DFT results

| compound | symmetry | system | method | volume [Å³ per atom] | experiment |
|---|---|---|---|---|---|
| ordered InP0.6As0.4 | No. 160 | under 3 GPa pressure | PW91 | 26.8 | - |
| ScIn3N4 | Pm-3m | -1.2% uniaxial strain along [111] | PET-MAD-S 1.6 (machine-learned potential) | 12.2 | - |
| rock-salt SnAs | Fm-3m | - | GGA-PBEsol | 23.4 | - |
| monoclinic ZrO2 | No. 14 | ε_biax = -1% in the (010) plane | rigid-ion Morse (force field) | 11.6 | unstrained ZrO2 (P21/c): volume 11.72 Å³/atom (diffraction) |